Calculated properties

DFT-r2SCAN run on AlVO4 in Cmcm finished: a-axis length = 5.498 Å, lattice constant b = 8.069 Å, c-axis length = 5.824 Å, density ρ = 3.648 g/cm3, mean nearest-neighbour distance = 1.739 Å
PET-OMat-S (machine-learned potential) run on V3Mo3Ni2 in #155 finished: volume per atom = 13.6 A^3/atom
DFT-PBEsol run on Sr2MnO3 in Immm finished: E_f = -2.43 eV per atom
rVV10 run on BaZn2PtAu in #107 finished: volume per atom = 23.1 A^3/atom
SevenNet-l3i5 (machine-learned potential) run on Ta2Ru in #164 finished: volume per atom = 16.7 A^3/atom
HSE12s run on CuZnAs in #186 finished: volume per atom = 18.2 A^3/atom
PET-OMat-S (machine-learned potential) run on CoIr5Ni3 in #157 finished: E_f = 0.03 eV per atom
rSCAN run on BaAsH in #11 finished: conduction-band effective mass = 0.45 mₑ
HSEsol run on Hf2MoAu in #123 finished: calculated band gap Eg = 0.00 eV
r2SCAN+D4 run on InBSb2 in #115, -2% uniaxial strain along [100] finished: density of states within about 0.2 eV of the Fermi energy = 0.092 states/eV per atom, E_strain = 2.857 meV atom⁻¹, tension-positive uniaxial stress = -1.677 GPa
SevenNet-0 (machine-learned potential) run on Ca4As2BrI in R-3m finished: E_f = -1.54 eV per atom
rMS-RPBEl run on PtZn2 in #139, on the lattice of PtAu2 finished: density of states within about 0.2 eV of the Fermi energy = 0.339 states/eV per atom
DFT-PBEsol run on SrYAuSTe2 in #63 finished: hole effective mass (harmonic mean over directions) = 0.231 mₑ, G_Hill = 29.06 GPa, polycrystalline Young's modulus (Hill) = 73.55 GPa, Poisson's ratio (Hill) = 0.265, longitudinal wave speed cL in a polycrystal = 3.622 km/s
PET-MAD-S 1.6 (machine-learned potential) run on PbFCl-type lanthanum sulfofluoride finished: volume per atom = 19.1 A^3/atom; vs expt.: volume 19.09 Å³/atom (diffraction)
HSEsol run on Au2SbAsS4 in #1, -3% biaxial strain in the (010) plane finished: calculated minimum direct band gap = 2.173 eV
DFT-HSE06 run on Li2SiSSe2 in Imm2, on the lattice of Li2GeSSe2 finished: lowest q = 0 optical phonon frequency ν_opt (minus sign if imaginary) = 61.22 1/cm
SG4 run on Ca3Mg3Ge2O2 in #42 (remark: doubtful) finished: ΔH_mix relative to Ca3GeO (Imma) and Mg3GeO (Imma) = 16.80 meV atom⁻¹
DFT-r2SCAN run on LiBaSH in #129 (remark: without LO-TO splitting) finished: highest Γ-point phonon frequency = 710 1/cm
DFT-PBEsol run on Hf3Sn in P63/mmc (remark: without LO-TO splitting) finished: highest Γ-point phonon frequency = 163 1/cm
DFT-HSE06 run on Nb3Zn2 in #139, on the lattice of Nb3Au2 finished: calculated band gap Eg = 0.00 eV
DFT-HSE06 run on ordered Ba0.75Sr0.25O2 in #44 finished: E_f = -1.86 eV per atom
PET-OMat-S+D3(BJ) (machine-learned potential) run on Hf2Cl4I3Br in #1 finished: volume per atom = 33.5 A^3/atom
vdW-DF3-opt1 run on stannite AZTS, -1% biaxial strain in the (110) plane finished: volume per atom = 22.3 A^3/atom
DFT-HSE06 run on Ni3PdAg in #15 (remark: doubtful: the cell isn't fully relaxed) finished: density of states within about 0.2 eV of the Fermi energy = 0.264 states/eV per atom, spin polarization near EF = -16.27 %, highest spin magnetic moment among all atomic sites = 1.010 μB